{"formula": "trigonal TiSnS₄", "sg": "P3m1, #156", "xc": "GW (G₀W₀@PBE)", "calculated minimum vertical band gap [eV]": 1.644}
{"formula": "InCu7O4", "sg": "C2/m", "case": "+2.4% biaxial strain in the (001) plane", "xc": "optB86b-vdW", "calculated minimum vertical band gap [eV]": 0.737}
{"formula": "orthorhombic lutetium tantalate", "sg": "Pmn2₁, #31", "case": "in the ScTaO₄ lattice", "xc": "LDA", "calculated minimum vertical band gap [eV]": 4.618}
{"formula": "monoclinic Ga₄B₃P₇", "sg": "Cm, #8", "case": "ε_[001] = -1.5%, uniaxial", "xc": "HSE06@PBE", "calculated minimum vertical band gap [eV]": 1.464}
{"formula": "tetragonal BaAg₂Se₂", "sg": "I4/mmm, #139", "xc": "LDA", "calculated minimum vertical band gap [eV]": 0.836}
{"formula": "HgZnS2", "sg": "P63mc", "xc": "LDA (VWN)", "calculated minimum vertical band gap [eV]": 0.215}
{"formula": "hexagonal Tl₃ClBr₂", "sg": "P6̄m2, #187", "case": "biaxial ε∥ = +1.2%, (0001) plane", "xc": "PBE", "calculated minimum vertical band gap [eV]": 2.105}
{"formula": "Al2AsSb", "sg": "R3m", "case": "-4.5% uniaxial strain along [0001], other dimensions held", "xc": "HSE06@PBE", "calculated minimum vertical band gap [eV]": 1.159}
{"formula": "monoclinic Cd₃Zn₂S₃Se₂", "sg": "Cm, #8", "xc": "r²SCAN+D4", "calculated minimum vertical band gap [eV]": 1.562}
{"formula": "tetragonal Al₂AsPO₈", "sg": "I4̄, #82", "xc": "r2SCAN", "calculated minimum vertical band gap [eV]": 5.375}
{"formula": "senarmontite (antimony trioxide)", "lab value": "Sb2O3 (Pccn): band gap 3.32 eV (powder, UV-Vis diffuse reflectance)", "xc": "rev-vdW-DF2", "calculated minimum vertical band gap [eV]": 3.177}
{"formula": "trigonal In₄GaAl₃N₈", "sg": "P3m1, #156", "xc": "HSE06@PBE", "calculated minimum vertical band gap [eV]": 1.561}
{"formula": "tetragonal bismuth oxyselenide", "sg": "I4/mmm, #139", "xc": "GW (G₀W₀@PBE)", "calculated minimum vertical band gap [eV]": 1.832}
{"formula": "rhombohedral SiGe", "sg": "R3m, #160", "xc": "HSE06", "calculated minimum vertical band gap [eV]": 1.554}
{"formula": "2H-CuInO2", "sg": "P63/mmc", "case": "-1.2% biaxial strain in the (0001) plane", "xc": "PBE0", "calculated minimum vertical band gap [eV]": 3.459}
{"formula": "InGa3Se2S2", "sg": "P3m1", "case": "at 6 GPa", "xc": "GW (G₀W₀@PBE)", "calculated minimum vertical band gap [eV]": 2.164}